Ca$_{2}$Hf$_{3}$O$_{8}$ (C2/m, no. 12), sheared by +2.25% between the [100] and [010] axes / DFT-HSE06 / calculated lowest direct band-gap energy E$_{dir}$: 5.986 eV
LuAlB$_{2}$O$_{6}$ (R$\bar{3}$, no. 148) / PBEsol+D3 / calculated lowest direct band-gap energy E$_{dir}$: 5.783 eV
ordered W$_{0.75}$Mo$_{0.25}$S$_{2}$ (P$\bar{6}$m2, no. 187) / MN12-SX / calculated lowest direct band-gap energy E$_{dir}$: 1.824 eV; vs measured: W0.75Mo0.25S2 (alloy, P63/mmc): optical gap = 1.9 eV (1 layer, reflectance contrast at room temperature)
chalcopyrite lithium indium diselenide / DFT-HSE06 / calculated lowest direct band-gap energy E$_{dir}$: 2.593 eV; vs measured: LiInSe2 (Pna21): band gap = 2.83 eV (300 K, UV-vis-NIR transmission)